With DFT-PBE, we obtain for hexagonal ordered Si0.5Ge0.5 in P6_3/mmc a DOS near EF (about ±0.2 eV) of 0.371 states/eV per atom, a VRH shear modulus G of 26.58 GPa, a modulus of elasticity (Hill average) of 71.05 GPa and a relative energy vs. the P3m1 polymorph of 315.0 meV per atom.
As measured, unstrained NaOH (P21/m) has a volume of 10.98 Å³/atom (diffraction). With PET-OMAD-S (machine-learned potential), we obtain for α-caustic soda (-1.5% uniaxial deformation along [100]) a volume of 10.4 Å³/atom.
With DFT-r2SCAN, we obtain for rhombohedral AlCdInO4 in R3m a harmonic mean of the directional hole effective masses of 2.746 m_0.
With PET-OMat-S (machine-learned potential), we obtain for Mg5S3SeTe in R3m a volume of 25.9 Å³/atom.
Calculations on a two-dimensional crystal of SnPt2S2Te3Se (uniaxial Δa/a0 = +1.2%, with a the shortest lattice vector) with vdW-DF-cx (remark: doubtful) yield an E_vac − E_CBM of 4.24 eV.
With DFT (LDA), we obtain for HfZrTi2Si4 in Pm a volume of 15.4 Å³/atom.
With MACE-MPA-0+D3(BJ) (machine-learned potential), we obtain for rhombohedral PbBi2TiO6 in R3 ((0001)-plane biaxial strain: +1%) an energy relative to the unstrained structure of 1.800 meV per atom and a mean in-plane stress σ∥ (positive = tensile) of 1.947 GPa.
With PET-OMat-S (machine-learned potential), we obtain for orthorhombic AuAg9In2 in Cmmm (at p = 6 GPa) a volume of 17.5 Å³/atom.
With PET-MAD-S 1.6 (machine-learned potential), we obtain for orthorhombic ordered Hf0.25Zr0.75O2 in Amm2 ((001)-plane biaxial strain: +3%) a volume of 11.8 Å³/atom.
With DFT (LDA), we obtain for trigonal Sn3S5Se in P3m1 a calculated electronic band gap of 0.75 eV.
With DFT-PBE, we obtain for orthorhombic ordered HgTe0.75S0.25 in Cmmm a density of 8.716 g/cm^3, a mean nearest-neighbour distance of 2.883 Å, an a-axis lattice constant of 7.599 Å, a cell parameter along the b axis of 9.314 Å, a c of 13.11 Å and an average distance from the Hg site to its first coordination shell of 3.052 Å.
With DFT-HSE06, we obtain for HfZrCrN3 in P3m1 (+1.5% uniaxial strain along [1-100]) a highest spin magnetic moment among all atomic sites of 2.463 μ_B.
Calculations on monoclinic RuFe6 in C2/m (+3% uniaxial deformation along [010]) with DFT-PBE yield a total magnetic moment per atom of 2.09 μB per atom.
Experiment gives GaN (P63mc) a highest zone-centre phonon of 692 cm⁻¹ (300 K, inelastic x-ray scattering). Calculations on gallium mononitride with DFT-PBEsol (remark: without LO-TO splitting) yield a highest Γ-point phonon frequency of 680 cm^-1.
When AuCuSn2 (P-3m1) is measured, a = 4.26, c = 5.269 Å (single crystal, X-ray diffraction). With DFT-PBE, we obtain for trigonal AuCuSn2 in P-3m1 an a-axis lattice constant of 4.310 Å, a c of 5.335 Å, a density of 9.635 g/cm^3, a mean nearest-neighbour distance of 2.719 Å, a min. Cu–1NN distance of 2.667 Å and a longest Cu–neighbour distance in the first coordination sphere of 2.770 Å.
Calculations on orthorhombic ZrPtSi in Pnma ((001)-plane biaxial strain: -1.5%) with PBE0+D3(BJ)-ATM yield a calculated electronic band gap of 0.00 eV.
With PBE0@PBE, we obtain for NaSH in R3m a calculated electronic band gap of 5.17 eV.
Calculations on W2Mo2Se7Te in P3m1 with PET-MAD-S 1.6+D3(BJ) (machine-learned potential) yield a VRH shear modulus G of 27.03 GPa, a modulus of elasticity (Hill average) of 66.56 GPa, a c11 of 165.8 GPa, a c12 of 30.43 GPa, a c13 of 7.46 GPa and a c33 of 39.61 GPa.
With DFT-r2SCAN, we obtain for La2Mn2GeO9 in C2/m a highest spin magnetic moment among all atomic sites of 2.910 μ_B.
Calculations on monoclinic La2AlLuO6 in Pm ((001)-plane biaxial strain: -0.8%) with DFT-PBE yield a calculated direct band gap of 3.585 eV.
In experiments on BAs (F-43m), the highest zone-centre phonon is 697.7 cm⁻¹ (zinc blende, single crystal, Raman spectroscopy). With PET-OMat-S (machine-learned potential), we obtain for cubic boron monoarsenide in F-43m (remark: without LO-TO splitting) a highest Γ-point phonon frequency of 686 cm^-1.
Calculations on WC2SiO8 in P3 with DFT-PBE yield a calculated electronic band gap of 0.00 eV.
With DFT-PBEsol, we obtain for rock-salt InN in Fm-3m (+1.6% uniaxial strain along [001]) a lowest zone-center optical phonon frequency (negative if imaginary) of 221.6 cm^-1.
Calculations on hexagonal Mn9InGa2 in P-62m ((0001)-plane biaxial strain: +2%) with DFT-PBEsol (remark: doubtful) yield a total magnetic moment per atom of 0.33 μB per atom.
Calculations on hexagonal CaAuAs in P6_3/mmc ((10-10)-plane biaxial strain: -1%) with vdW-DF-cx yield a volume of 22.0 Å³/atom.
With PBE+D3(BJ)+U, we obtain for hexagonal EuIn2As2 in P6_3/mmc (+2% uniaxial deformation along [1-100]) a highest spin magnetic moment among all atomic sites of 6.729 μ_B.
In the lab, ZrW2 (Fd-3m) shows a volume of 18.36 Å³/atom (diffraction). With DFT (LDA), we obtain for C15 ZrW2 a volume of 17.7 Å³/atom.
With DFT-PBEsol, we obtain for tetragonal Ca3HgO4 in P4/mmm a heat of formation of -2.36 eV/atom.
Calculations on rhombohedral Au2CuSn3 in R-3c with DFT-PBE yield a DOS near EF (about ±0.4 eV) of 0.368 states/eV per atom.
Calculations on tetragonal Ga3P2Sb in I-4m2 with RPBE yield a K0 of 60 GPa.
With DFT-PBE, we obtain for orthorhombic CoPb3S4 in Cmmm (remark: not the ground state) a DOS near EF (about ±0.2 eV) of 0.542 states/eV per atom, a spin polarization near the Fermi level of -73.42 % and a highest spin magnetic moment among all atomic sites of 2.102 μ_B.
With DFT-PBEsol, we obtain for tetragonal ordered In0.75Ga0.25Te in I422 (uniaxial ε_[001] = -2.4%, ε⊥ = 0) an energy relative to the unstrained structure of 3.915 meV per atom and a longitudinal stress in uniaxial tension (+) or compression (−) of -1.782 GPa.